LDA predicts that Cs2LiAgBr2Cl2 (Pmm2, orthorhombic) (remark: doubtful: it includes the strain energy of another functional's geometry) has a formation energy per atom of -1.66 eV/atom. EV93 gives ordered AlP0.4As0.6 (I-4m2, tetragonal) an orientationally averaged electronic relative permittivity εr,∞ of 8.098 and a long-wavelength index of refraction (isotropic average) of 2.846. r2SCAN+SOC gives the Cu-Zn-In compound Cu5Zn4In (P4/mmm, tetragonal) (-0.8% strain applied along the [110] axis) an electronic DOS in a window of about ±0.2 eV centered on the Fermi energy of 0.218 states/eV per atom. PET-OMat-S (machine-learned potential) predicts that the Ti-Ta-Rh-Al compound TiTa2RhAl8 (Pmm2, orthorhombic) has a mean atomic volume of 15.7 A^3/atom. HSE06+D3 gives 3R-MoSe2 (R3m) a computed band gap Eg of 1.47 eV. In experiments on MoSe2 (R3m), the optical gap is 1.54 eV (nanostructure, 1 layer, photoluminescence). r2SCAN gives MnH2 (manganese hydride) (I4/mmm, tetragonal) (at a pressure of 10 GPa) (remark: not the ground state) a magnetic moment per atom of 0.00 μ_B/atom. PBEsol gives SnCdO2 (tin cadmium oxide) (P21/m, monoclinic) a formation energy per atom of -1.16 eV/atom. PBEsol predicts that CdLi2SiTe4 (I-42m, tetragonal) has an elastic tensor component C33 of 35.84 GPa, an elastic tensor component C44 of 8.87 GPa, a Hill-averaged Poisson ratio of 0.348, a longitudinal wave speed cL in a polycrystal of 3.060 km s⁻¹, an aggregate shear-wave velocity VS of 1.477 km s⁻¹ and a Debye temperature derived from elastic moduli of 159.5 K. r2SCAN gives ZrTiVN3 (P3m1) (+0.8% biaxial strain in the (0001) plane) a lattice parameter a of 3.092 angstrom, a cell length c of 7.373 angstrom, a theoretical density of 6.313 g/cm³, a mean distance to the closest neighbouring atom of 2.144 angstrom, a shortest N–neighbor distance in the first coordination shell of 2.116 angstrom and a largest N–ligand distance in the first coordination shell of 2.255 angstrom. PBEsol predicts that CsAgSe (cesium silver selenide) (Cmcm, orthorhombic) has a lowest optical phonon frequency at Γ (imaginary shown as negative) of 20.21 cm⁻¹. PBEsol gives PuSe (Pm-3m) a mean atomic volume of 21.7 A^3/atom. In experiments on PuSe (Fm-3m), the volume is 24.05 Å³/atom (diffraction). N12 gives MgFe2O3 (Immm) a computed band gap Eg of 0.00 eV. HSE06 gives Y3CoGaS7 (yttrium cobalt gallium sulfide) (P63, hexagonal) (collinear AFM, moments changing sign from one (0001) plane to the next) a maximum atom-resolved spin moment of 1.874 μ_B. PET-OMat-S (machine-learned potential) predicts that the Nd-Au-In compound NdAuIn3 (I4mm, tetragonal) has a bulk modulus B0 of 67 GPa. SevenNet-0 (machine-learned potential) predicts that Ni9Cd3CN2 (P-3m1, trigonal) has a mean atomic volume of 11.4 A^3/atom. PBEsol predicts that the Sc-Fe-Zn compound Sc2Fe2Zn (Immm, orthorhombic) has a mean atomic volume of 15.3 A^3/atom. PET-MAD-S 1.6 (machine-learned potential) predicts that Ba4SnH10 (barium tin hydride) (I4/m, tetragonal) has a formation energy per atom of -0.34 eV/atom. AM05 gives Ti8SiC3 (R-3m) a reflectivity at 589 nm of 47.70 %, a refractive index at 589 nm of 2.879, a 589 nm extinction coefficient of 2.640, a refractive index at 193 nm of 1.123 and a 193 nm extinction coefficient of 2.323. PET-MAD-S 1.6 (machine-learned potential) gives Cd5ZnS2Te4 (P3m1, trigonal) an elastic tensor component C44 of 11.59 GPa, a Hill-averaged Poisson ratio of 0.350, a longitudinal wave speed cL in a polycrystal of 3.427 km s⁻¹, an aggregate shear-wave velocity VS of 1.646 km s⁻¹ and a Debye temperature derived from elastic moduli of 176.2 K. LDA gives CTe2 (Cmce, orthorhombic) (at a pressure of 1.5 GPa) a mean atomic volume of 24.2 A^3/atom. PBEsol gives Pb2ScNbO6 (lead scandium niobium oxide) (C2/m, monoclinic) a hole effective mass (harmonic mean over directions) of 0.678 m_0 and a 50th-percentile optical transition energy of 5.646 eV. LDA predicts that GeTa4C4Sn (I-4, tetragonal) (remark: doubtful: it includes the strain energy of another functional's geometry) has a formation energy per atom of 0.46 eV/atom. LDA gives Cr2ZnN (chromium zinc nitride) (P63/mmc, hexagonal) a formation energy per atom of -0.41 eV/atom. r2SCAN predicts that InAl5As3Bi3 (P3m1, trigonal) has a bulk modulus B0 of 54 GPa. LDA predicts that the Cr-Rh-Ru-Al compound CrRh4RuAl2 (P4/mmm, tetragonal) has a formation energy per atom of -0.42 eV/atom. SevenNet-0 (machine-learned potential) gives TiCo2IrSi5 (P3m1) (+1% biaxial strain in the (0001) plane) a strain energy of 1.577 meV per atom and an average in-plane normal stress (+ tensile, − compressive) of 1.779 GPa. HSE06+D3 gives In2O2ClBr (Pmm2, orthorhombic) (remark: doubtful) a hole effective mass (harmonic mean over directions) of 0.833 m_0. r2SCAN predicts that TiRu3 (I4/mmm) has a Debye temperature derived from elastic moduli of 423.7 K. SCAN predicts that the Fe-Al-Sn compound FeAlSn (I4mm, tetragonal) has an electronic DOS in a window of about ±0.2 eV centered on the Fermi energy of 0.173 states/eV per atom, an average Fermi velocity of 6.406 10⁵ m/s, a spin polarization ratio near the Fermi energy of 96.92 % and a maximum atom-resolved spin moment of 1.312 μ_B. BEEF-vdW gives Nb5Se4 (niobium selenide) (I4/m, tetragonal) (remark: doubtful: it includes the strain energy of another functional's geometry) a formation energy per atom of -0.65 eV/atom. r2SCAN predicts that SrHfS3 (strontium hafnium sulfide) (I4/mcm, tetragonal) has a mean atomic volume of 23.4 A^3/atom. r2SCAN gives Ba2LaSbO6 (P4/mmm, tetragonal) (fixed Ba2TlSbO6 cell) a mean distance to the closest neighbouring atom of 2.218 angstrom and an avg. NN distance at the La site (4 neighbors) of 2.099 angstrom.